DFT results

## half-Heusler TiCoSb, at a pressure of 2 GPa
LDA results
computed band gap E_g: 1.1 eV

## InAlNSb (space group P3m1)
PBEsol results
computed band gap E_g: 0.0 eV

## 2H-LiNbS₂, at a pressure of 6 GPa
PBEsol results
computed band gap E_g: 0.7 eV

## B1 SrTe, at a pressure of 0.5 GPa
GW (G0W0 from PBE) results
computed band gap E_g: 2.7 eV
measured: SrTe (Fm-3m) at ambient pressure: smallest direct gap = 3.6 eV (optical spectroscopy)

## ZnTe (space group F-43m), at 1 GPa
HSE06@PBE results
computed band gap E_g: 2.3 eV
measured: ZnTe (zincblende, F-43m) at ambient pressure: band gap = 2.3 eV

## PbS (space group Fm3̄m), constrained to the PbSe lattice
LDA results
computed band gap E_g: 0.5 eV
measured: unstrained PbS (Fm-3m): band gap = 0.41 eV (bulk)

## InGaN₂ (space group R3̄m), (0001) biaxial strain, ε = -1%
PBE+D3(BJ) results
computed band gap E_g: 0.6 eV
measured: In0.5Ga0.5N (alloy, wurtzite, P63mc): band gap = 1.75 eV (film, 295 K, optical absorption)

## β-SrCN₂ (space group R3̄m), (0001) biaxial strain, ε = -0.8%
HSE06@PBE results
computed band gap E_g: 4.5 eV